Simulation summary

In4N2PSb [P3m1] (-3% biaxial strain in the (0001) plane, other dimensions held) was studied in CHGNet 0.3.0 (machine-learned potential) (remark: doubtful: it relaxed to a cell whose proportions differ from the given one's by over 8%; without LO-TO splitting), where its highest Γ-point phonon frequency equals 399 cm^-1. Sr2Ir2GaSn [P4mm] was studied in PBEsol, where its ΔEf equals -0.49 eV atom⁻¹. Ir2Rh [Immm] (lattice parameters set to Ir2Ni values) was studied in LAK, where its density of states within about 0.2 eV of the Fermi energy equals 0.839 states/eV per atom and its average Fermi velocity equals 6.038 10⁵ m/s. Nb3V3Ir2 [R32] was studied in PET-MAD-S 1.6 (machine-learned potential), where its maximum zone-centre phonon frequency ω_max of the modelled cell equals 315.7 cm^-1 and its formation energy referenced to the Pm-3n phases of Nb3Ir and V3Ir equals 48.70 meV atom⁻¹. CsNa2As [R3m] was studied in MACE-MPA-0 (machine-learned potential), where its bulk modulus K equals 12 GPa. D022 VNi3 [I4/mmm] (-1.5% isotropic strain within the (001) plane) was studied in r²SCAN, where its mean atomic volume equals 10.7 A^3/atom. Experiment gives unstrained VNi3 (I4/mmm) a volume of 11.14 Å³/atom (diffraction). Within HSE06, Sr2OPo [P4/nmm] ([001]–[110] shear strain: +4.5%) is found to have a calculated Eg (direct) of 2.595 eV. Within PBEsol, HfGeO4 (hafnium germanate) [I41/amd] is found to have an elastic tensor component C33 of 463.9 GPa, an elastic tensor component C44 of 92.22 GPa, a maximum zone-centre phonon frequency ω_max of the modelled cell of 896.9 cm^-1, a νH of 0.315, a polycrystalline longitudinal elastic wave velocity vl of 6.686 km s⁻¹ and a S-wave velocity of the polycrystalline material of 3.475 km s⁻¹. Within r²SCAN, TaV2Ru [F-43m] is found to have an electron-phonon coupling constant λ of 0.263 and a 300 K electron mean free path of 10.51 nm. Within LDA, Ti5MoCo4 [P4/mmm] (-1.5% biaxial strain in the (110) plane) is found to have a density of states within about 0.2 eV of the Fermi energy of 0.987 states/eV per atom. PoO2 (polonium dioxide) [Fm-3m] (ε_biax = +3% in the (001) plane, all other strains zero) was studied in HISS+SOC, where its minimum optical phonon frequency ω_min at the Γ point (imaginary modes negative) equals -200.5 cm^-1. Si (silicon) [Ia-3] (+0.5% isotropic strain within the (111) plane) was studied in GFN1-xTB (tight binding), where its mean atomic volume equals 20.3 A^3/atom. Experimentally, unstrained Si (Ia-3) has a volume of 18.26 Å³/atom (diffraction). SrCrGe [P4/nmm] was studied in AM05 (remark: not the ground state; doubtful: it includes the strain energy of another functional's geometry), where its ΔEf equals -0.10 eV atom⁻¹. MnPtNi4 [Cmmm] (+1.5% [100] uniaxial strain, lateral dimensions fixed) was studied in r²SCAN, where its mean distance to the closest neighbouring atom equals 2.504 Å, its minimum first-shell coordination distance d_min of Pt equals 2.599 Å and its longest Pt–neighbour distance in the first coordination sphere equals 2.630 Å. Within r²SCAN, Ti2Ag2C [R-3m] is found to have a ρλ product along [001] of 29.10 10⁻¹⁶ Ω m². HfZr2MoN4 [P-6m2] was studied in HSE06, where its ΔEf equals -1.29 eV atom⁻¹. BAl3P3As [Pm] was studied in MACE-MPA-0 (machine-learned potential), where its ΔEf equals -0.32 eV atom⁻¹. Within PET-OMat-S (machine-learned potential), KSrP [F-43m] is found to have a bulk modulus K of 29 GPa. NaH3N3C3O3Cl [R3m] (-2.25% isotropic strain within the (0001) plane) was studied in LDA, where its calculated VBM–CBM gap equals 4.70 eV. Within HSE06+D3(BJ), CuSiSO2 [Pmc21] (at 1 GPa) (remark: doubtful) is found to have a magnetic moment per atom of 0.20 μB/atom. InGaP2O8 [C2] was studied in r²SCAN, where its calculated Eg (direct) equals 4.397 eV. Within PBEsol, Sc2TeSe3 [P1] (-4.5% isotropic strain within the (010) plane) is found to have a minimum optical phonon frequency ω_min at the Γ point (imaginary modes negative) of 41.04 cm^-1. Within r²SCAN, CaLaS2 [R-3m] (lattice parameters set to CaYS2 values) is found to have a resistivity–mean free path product in the basal plane of 16.15 10⁻¹⁶ Ω m² and a ρλ product along [001] of 21.51 10⁻¹⁶ Ω m². Within r²SCAN, In2Ga2AlN5 [I-4m2] is found to have a minimum optical phonon frequency ω_min at the Γ point (imaginary modes negative) of 91.21 cm^-1, a κl,avg (300 K) of 79.39 W m-1 K-1, a κph(300 K) perpendicular to the c axis of 95.93 W m-1 K-1 and a mean phonon thermal conductivity κph at 300 K, excluding phonon-isotope scattering of 83.40 W m-1 K-1. Within r²SCAN+D4, ZnGa2Se3S [Cm] is found to have a conduction-band effective mass of 0.17 m0. Within rVV10, V2O5 (vanadium pentoxide) [P-1] is found to have a minimum optical phonon frequency ω_min at the Γ point (imaginary modes negative) of 74.17 cm^-1. IrPtSn4 [P4/mmm] was studied in PET-OMat-S (machine-learned potential), where its G_Hill equals 24.83 GPa, its Hill Young's modulus EH equals 68.54 GPa, its elastic tensor component C11 equals 126.8 GPa, its elastic tensor component C12 equals 86.18 GPa, its elastic tensor component C13 equals 73.66 GPa and its elastic tensor component C33 equals 137.3 GPa. Within PBEsol, MgSnP2 [I-42d] ([110] axis strained uniaxially by +1.2%) (remark: doubtful) is found to have a total (electronic + ionic) dielectric constant of 12.1. Within HSE06, Ba4Zn [I4/mmm] is found to have a bulk modulus K of 11 GPa. Within PBEsol+SOC, MgPtSi [F-43m] is found to have a minimum optical phonon frequency ω_min at the Γ point (imaginary modes negative) of 207.3 cm^-1. Within r²SCAN, half-Heusler TaIrGe (+2% isotropic strain within the (110) plane) is found to have a total (electronic + ionic) dielectric constant of 24.9. Co4Ga3Ge [P4/mmm] was studied in PBEsol, where its S-wave velocity of the polycrystalline material equals 2.573 km s⁻¹ and its Debye temperature ΘD from the average sound velocity equals 381.0 K.